crystal  space group  case  theory  result  experiment
h-BN  #194  -1.5% equibiaxial strain in (0001)  rev-vdW-DF2  εzz (z normal to the (0001) plane) -0.307 %  -
N1 Y1  #187  -  r2SCAN+rVV10  average volume per atom 14.6 A^3/atom  N1 Y1 (Fm-3m): volume = 14.65 Å³/atom (diffraction)
orthorhombic CdSnO3  -  -  AM05  average volume per atom 12.2 A^3/atom  -
Ni4 Pb1 Zn1  #187  -  PET-OMat-S (machine-learned potential)  Voigt–Reuss–Hill shear modulus 27.51 GPa; Hill Young's modulus EH 77.35 GPa; elastic stiffness constant C11 206.1 GPa; elastic stiffness constant C12 156.9 GPa; elastic stiffness constant C13 64.37 GPa; elastic stiffness constant C33 251.9 GPa  -